Simulation summary

CaMgPd2Al2 (P-3m1) by GAM (remark: doubtful: it relaxed to a cell whose proportions differ from the given one's by over 8%) → V/N 17.9 Å³ per atom
hexagonal InAg6Al (P-6m2, hexagonal) by GGA-PBEsol → bulk elastic modulus 112 GPa
monoclinic In2PSb (Cm, monoclinic) by HSE → calculated bandgap energy 0.45 eV
LiHg2TlSe3S (Cm) by PET-MAD-S 1.6 (machine-learned potential) → modulus of rigidity (Hill average) 13.64 GPa, Young's modulus (Voigt–Reuss–Hill average) 36.60 GPa, max. Γ phonon freq. (computed cell) 365.9 cm⁻¹, ΔE_mix vs. I-42m LiHg2TlS4 and I-42m LiHg2TlSe4 0.850 meV/atom, Poisson's ratio (Hill) 0.341, longitudinal wave speed c_L in a polycrystal 2.923 km/s
zinc-blende cadmium(II) telluride (F-43m, cubic), +3% uniaxial strain along [110] by PBEsol+D3(BJ) → calculated bandgap energy 0.65 eV [lab value: unstrained CdTe (cubic, F-43m): band gap = 1.44 eV (direct)]
cubic LiBeZrAu (F-43m, cubic) by GGA-PBEsol (remark: doubtful) → directional harmonic mean hole mass ⟨1/m_h*⟩⁻¹ 1.129 m0
orthorhombic TiNbO4 (Cmmm, orthorhombic) by mBEEF → enthalpy of formation -3.03 eV/atom
rhombohedral HfInSeS (R3m, rhombohedral) by r²SCAN → enthalpy of formation -1.18 eV/atom
tetragonal Ca2RhLiN (P4/mmm, tetragonal) by SG4 (remark: without LO-TO splitting) → maximum zone-center phonon frequency (no LO-TO splitting) 733 cm⁻¹
tetragonal AlScZr2 (P4mm, tetragonal) by LDA → average DOS within approximately ±0.2 eV of the Fermi level 0.940 states/eV per atom, mean magnitude of the group velocity on the Fermi surface 2.974 10⁵ m/s
orthorhombic YLaSi2 (Pmc2_1, orthorhombic) by HSE → enthalpy of formation -0.85 eV/atom
monoclinic VMoNbS6 (Cm, monoclinic), -2% biaxial strain in the (001) plane by HSE06+D3(BJ) → average DOS within approximately ±0.2 eV of the Fermi level 0.048 states/eV per atom, E_strained − E_unstrained 12.97 meV/atom, average of the two in-plane principal stresses (tension taken as positive) -6.461 GPa
trigonal In3AlP2As2 (P3m1, trigonal), -4.5% uniaxial strain along [1-100], other dimensions held by CHGNet 0.3.0 (machine-learned potential) (remark: without LO-TO splitting) → maximum zone-center phonon frequency (no LO-TO splitting) 274 cm⁻¹
hexagonal KAuI2 (potassium diiodoaurate(I)) (P6_3/mmc, hexagonal) by r²SCAN → unit-cell parameter a 5.545 Å, c lattice constant 16.48 Å, crystal density 3.708 g/cm^3, average nearest-neighbor distance 2.808 Å
D1a MoNi4 by SCAN+rVV10 → enthalpy of formation -0.03 eV/atom
orthorhombic NbSi2 (niobium disilicide) (Cmcm, orthorhombic), -1.2% biaxial strain in the (001) plane by r²SCAN (remark: without LO-TO splitting) → maximum zone-center phonon frequency (no LO-TO splitting) 457 cm⁻¹
tetragonal CaCuMnGe2 (I-4m2, tetragonal) by LDA → average DOS within approximately ±0.2 eV of the Fermi level 0.635 states/eV per atom, spin polarization ratio near the Fermi energy -1.61 %, maximum local spin moment 2.252 Bohr magnetons
chalcopyrite copper gallium disulfide (I-42d, tetragonal) by r²SCAN (remark: without LO-TO splitting) → maximum zone-center phonon frequency (no LO-TO splitting) 361 cm⁻¹ [lab value: highest zone-centre phonon = 372 cm⁻¹ (chalcopyrite, Raman spectroscopy)]
Hf2Zr3Zn (P4/mmm) by r²SCAN → unit-cell parameter a 3.216 Å, c lattice constant 12.49 Å, crystal density 8.943 g/cm^3, average nearest-neighbor distance 3.039 Å
tetragonal Pb3SnTi2O9 (P4mm, tetragonal) by LDA (remark: doubtful: it includes the strain energy of another functional's geometry) → enthalpy of formation -2.34 eV/atom
tetragonal CdPt5As (P4/mmm, tetragonal) by r²SCAN → crystal density 16.86 g/cm^3, average nearest-neighbor distance 2.604 Å, unit-cell parameter a 3.981 Å, c lattice constant 7.226 Å, average of the 8 shortest interatomic distances from the As site 2.519 Å
trigonal Li3YAs2 (P-3m1, trigonal) by GGA-PBEsol → modulus of rigidity (Hill average) 49.00 GPa, Young's modulus (Voigt–Reuss–Hill average) 114.8 GPa, elastic constant C11 132.5 GPa, elastic constant C12 23.84 GPa, elastic constant C13 23.05 GPa, elastic constant C33 120.6 GPa
NbW2C2N (Amm2) by LAK (remark: doubtful: it includes the strain energy of another functional's geometry) → enthalpy of formation -0.41 eV/atom
cubic TiRuIrGa (F-43m, cubic) by HSE → calculated bandgap energy 0.56 eV
A15 elemental iron, -1.2% biaxial strain in the (001) plane by r²SCAN → crystal density 7.879 g/cm^3, average nearest-neighbor distance 2.338 Å, smallest first-neighbour distance of iron 2.260 Å, maximum first-shell Fe–neighbour separation r_max 2.803 Å, strain along the (001) plane normal 0.547 % [lab value: unstrained Fe (Im-3m): density = 7870 kg/m³, or 7.87 g/cm³ (at STP)]
monoclinic CsBeCl3 (C2/m, monoclinic) by PET-OMat-S (machine-learned potential) → V/N 30.9 Å³ per atom
orthorhombic GaBAsSb (Pmm2, orthorhombic) by r²SCAN → V/N 20.5 Å³ per atom
tetragonal Ba2Sr2P2O (I4/mmm, tetragonal), +1% biaxial strain in the (001) plane by HSE → calculated bandgap energy 1.28 eV
Sc2TeSe3 (P1) by HSE → calculated bandgap energy 0.74 eV
TiNbRh4Al2 (Pmm2) by GGA-PBEsol → bulk elastic modulus 197 GPa
Ag2FeInO4 (C2/m) by r²SCAN (remark: doubtful) → directional harmonic mean hole mass ⟨1/m_h*⟩⁻¹ 1.267 m0
cubic PdCuSc2 (Fm-3m, cubic) by PET-OMAD-S (machine-learned potential) → V/N 17.0 Å³ per atom